Calculated properties

## Hf3ZnN in C2/m, No. 12
r2SCAN results
imaginary part of the interband dielectric function at 3 eV: 15
imaginary part of the interband dielectric function at 5 eV: 7.1

## Ti2AuZn in P4/mmm, No. 123
r2SCAN results
Ti 3d orbital occupancy per atom: 3.0
EF-referenced center of mass of the occupied Ti 3d partial DOS: -1.53 eV
Au 5d orbital occupancy per atom: 9.5
EF-referenced center of mass of the occupied Au 5d partial DOS: -5.33 eV
Zn 3d orbital occupancy per atom: 9.9
EF-referenced center of mass of the occupied Zn 3d partial DOS: -7.29 eV

## α-rubidium azide
r2SCAN results
G: 10.4 GPa
Young's modulus of elasticity: 26.8 GPa
negative ratio of transverse to axial strain: 0.29
crystal density: 2.84 g cm⁻³
bulk modulus under hydrostatic loading: 20.9 GPa
universal elastic anisotropy index: 0.17
experimental value: density 2.79 g/cm³, bulk modulus 18.4 GPa (295 K, in-situ high-pressure X-ray diffraction)

## WNi12Ge3 in P4/mmm, No. 123
r2SCAN results
product of resistivity and electron mean free path along the least favourable axis: 60.8 ×10⁻¹⁶ Ω m²

## KSn2(AsO4)3 in R-3c, No. 167
r²SCAN with spin–orbit coupling results
valence-band spin splitting: 0.00 meV
linear-in-k valence-band spin-splitting parameter: 0.00 eV Å
conduction-band spin splitting Δc: 0.00 meV
linear spin-splitting coefficient of the conduction band: 0.00 eV Å

## KMnTe2 in I-4m2, No. 119
r²SCAN+rVV10 results
magnetization: 0.36 T
spin polarization at the Fermi level: 100 %

## CaSnSb2 in I4/mcm, No. 140
r²SCAN+rVV10 results
distance between the nearest tin and antimony atoms: 2.88 Å
distance between the nearest calcium and antimony atoms: 3.41 Å

## arsenic pentaselenide (As2Se5) in Fdd2, No. 43
r²SCAN+rVV10 results
electron mass parallel to the c-axis: 0.77 m0
electron effective mass me* along the a direction: 0.98 m0
electron m* (∥ b): 1.6 m0